Computed values

Crystal & Space group & System & Method & Remark & Result & experimental value \\
\hline
cubic lanthanum aluminate & - & +3% uniaxial strain along [110] & DFT-PBEsol & - & cell volume per atom 10.9 A^3/atom & unstrained LaAlO3 (Pm-3m): volume = 11.08 Å³/atom (diffraction) \\
RbAgMnF6 & Imma & - & PBE+U & - & magnetic moment per atom 0.41 μB/atom & - \\
Sc$_{2}$GaAlO$_{6}$ (scandium gallium aluminum oxide) & No. 8 & +3.6% biaxial strain in the (100) plane, other dimensions held & DFT-PBEsol & - & conduction-band effective mass 0.43 m₀ & - \\
CoMn3Te4 & P-3m1 & - & DFT-PBE & not the ground state & cell volume per atom 21.3 A^3/atom & - \\
Re$_{2}$O$_{4}$Cl$_{5}$ & No. 1 & +0.75% biaxial strain in the (001) plane & HSE06@PBE & - & largest on-site spin moment 0.678 Bohr magnetons & - \\
Hg5S4Se & Cm & - & DFT-PBEsol & - & ΔH$_{f}$ -0.18 eV per atom & - \\
GaAl2N3 & Cm & Cm order with 39% unlike pairs & HSE06@PBE & - & calculated direct gap E$_{g}$,dir 4.615 eV & GaAl2N3 (alloy, P63mc): band gap = 4.87 eV (film, optical transmittance and reflectance) \\
MnFePtNi9 & P4mm & - & DFT-PBE & - & N(E) within ~0.4 eV of E$_{F}$ 1.126 states/eV per atom; spin polarisation near the Fermi level -40.13 %; largest on-site spin moment 3.254 Bohr magnetons & - \\
Mg2TiGeO6 & R3 & -0.8% uniaxial strain along [0001] & rigid-ion Morse (force field) & - & cell volume per atom 10.2 A^3/atom & - \\
Y$_{4}$PO$_{4}$Cl & No. 12 & - & SevenNet-l3i5 (machine-learned potential) & without LO-TO splitting & top zone-centre optical mode 546 cm⁻¹ & - \\
Hf2ZrTiO8 & C222 & +1.2% biaxial strain in the (001) plane & DFT-PBEsol & - & calculated direct gap E$_{g}$,dir 3.035 eV & - \\
A-type lutetium oxide & No. 164 & +0.75% biaxial strain in the (0001) plane & HSE06@PBE & - & calculated direct gap E$_{g}$,dir 5.783 eV & unstrained Lu2O3 (Ia-3): band gap = 5.5 eV (optical edge) \\
W2MoSi6 & C222 & -0.5% biaxial strain in the (001) plane & rev-vdW-DF2 & - & cell volume per atom 13.4 A^3/atom & - \\
Pb2ZrTiO6 & Pmm2 & started as Pmm2 & DFT-PBE & - & cell parameter a 4.034 Å; b-axis lattice constant 7.986 Å; ρ$_{calc}$ 7.519 g/cm^3; mean distance to the closest neighbouring atom 2.044 Å; shortest interatomic distance involving Pb 2.488 Å & - \\
Hg$_{2}$Mg$_{3}$S$_{4}$Se & No. 160 & -2% biaxial strain in the (0001) plane & PW91 & - & conduction-band effective mass 0.10 m₀ & - \\
MgZnO2 & P-6m2 & +0.8% uniaxial strain along [0001] & DFT-PBEsol & - & cell volume per atom 11.2 A^3/atom & - \\